First-principles data

HSE06 hybrid DFT gives trigonal Pt₂Co₉Fe (P3m1, #156) (+2% (112̄0) biaxial strain) (remark: doubtful: the cells may be in different spin or electronic states, so their differences needn't come from the stated change) a magnetic moment of 1.77 μB per atom. DFT (PBEsol) gives CoPt3Pd4 (C2/m) a magnetic moment of 0.46 μB per atom. DFT (PBEsol) gives L10 FeNi (P4/mmm) a magnetic moment of 1.57 μB per atom. Experimentally, Fe0.5Ni0.5 (alloy, Fm-3m) has a saturation moment per atom of 1.69 μB (experimental value quoted from Swartzendruber et al.). CAM-B3LYP gives tetragonal MoCs₂F₅ (P4/mmm, #123) a magnetic moment of 0.00 μB per atom.